Calculated properties

PbCO3 [Pmmn] / MACE-MPA-0 (machine-learned potential) / volume: 13 A^3/atom; vs experiment: PbCO3 (Pnma): volume = 13.50 Å³/atom (diffraction)
hexagonal strontium digallide [P6/mmm, no. 191] / MACE-MPA-0 (machine-learned potential) / volume: 26 A^3/atom
monoclinic FePd4Ni4 [C2/m, no. 12], -2% biaxial strain in the (100) plane / r2SCAN / volume: 13 A^3/atom
tetragonal CoPdAs [P4/nmm, no. 129] / r2SCAN / volume: 14 A^3/atom